First-principles data

At the r2SCAN+rVV10 level, rhombohedral ClIO₈Pt (space group R3) (remark: doubtful) shows an electron effective mass of 2.70 electron masses.
According to PBEsol, orthorhombic CuO₄Zn₃ (space group Imm2) has a volume of 11.2 Å³ per atom.
Experiment gives unstrained GeO2 (rutile, P42/mnm) a band gap of 4.68 eV. At the PBE0@PBE level, tetragonal GeO₂ (shear strain of +6.75% between the [100] and [001] directions) shows a calculated band gap of 4.15 eV.
At the PBE+D3(BJ) level, hexagonal ReSe₄Ti (space group P6̄m2) shows a density of 7.521 g/cm³, a mean distance to the nearest neighbour of 2.534 Å, a lattice constant a of 3.394 Å, a lattice constant c of 12.17 Å and a mean distance from the Ti site to its 6 nearest neighbours of 2.545 Å.
At the MACE-MPA-0 (machine-learned potential) level, trigonal Al₄Co₃Ni₄ (space group P3m1) (remark: without LO-TO splitting) shows a highest zone-center phonon of 363 cm⁻¹.
According to PET-MAD-S 1.6 (machine-learned potential), tetragonal In₄PSb₃ (space group P4̄m2) has a volume of 32.4 Å³ per atom.
According to LDA, monoclinic B₂GaN₂P (space group Cm) has a volume of 13.0 Å³ per atom.
At the GFN1-xTB (tight binding) level, rock-salt InAs (space group Fm-3m) (+0.8% biaxial strain in the (111) plane) shows an energy relative to the unstrained cell of -0.407 meV/atom and a mean in-plane stress, positive in tension of -0.315 GPa.
According to r²SCAN, Sn2GeAl5 (space group P3m1) has a formation energy of 0.21 eV per atom.
According to r²SCAN, orthorhombic CHf₄N₃ (space group Cmmm) (+3% biaxial strain parallel to (100)) has a lattice constant a of 6.325 Å, a lattice constant b of 9.358 Å, a lattice constant c of 3.306 Å, a density of 13.04 g/cm³, a mean distance to the nearest neighbour of 2.285 Å and a shortest distance from Hf to its first shell of neighbours of 2.276 Å.
Experiment gives unstrained MgSiP2 (I-42d) an electronic permittivity of 7.423 (single crystal, in the basal plane, ellipsometry). At the PBEsol level, chalcopyrite MgSiP2 (space group I-42d) (-1.6% uniaxial strain along [001]) (remark: doubtful) shows a mean electronic relative permittivity of 8.898 and a long-wavelength refractive index (mean over directions) of 2.983.
According to PBE, tetragonal BaHf₂O₆Sr (space group I4̄2m) (-2% biaxial strain parallel to (110)) has a strain normal to the (110) plane of 1.148 %.